Crystal; Space group; System; Method; Result; lab value
cubic PdSe2; -; -; SevenNet-0 (machine-learned potential); atomic volume 20.3 Å^3/atom; PdSe2 (Pbca): volume 21.20 Å³/atom (diffraction)
rhombohedral Au5Sb; R32, rhombohedral; neutral interstitial nitrogen atom, cell size N_atoms = 24; PBEsol; maximum atomic displacement in the host lattice 0.359 Å; -